Calculated properties

Formula & Symmetry & Case & lab value & Method & Calculated bandgap [eV] \\
\hline
Sn4S5Se3 & P3m1 & +2.4% (0001) biaxial strain, out-of-plane dimension fixed & unstrained SnS1.25Se0.75 (alloy, P-3m1): optical gap = 1.71 eV (300 K, piezoreflectance) & PBE+D3(BJ) & 0.64 \\
NbMoIr3Co3 & Pm & - & - & DFT (PBE) & 0.00 \\